{"formula": "cristobalite-type germania", "sg": "P4_12_12", "xc": "PBE+D3(BJ)", "V/N [Å³/atom]": 14.6, "lab value": "GeO2 (P42/mnm): volume 9.20 Å³/atom (diffraction)"}
{"formula": "lead zinc sulfide (PbZnS2)", "sg": "P3m1", "xc": "MACE-MPA-0 (machine-learned potential)", "V/N [Å³/atom]": 26.7}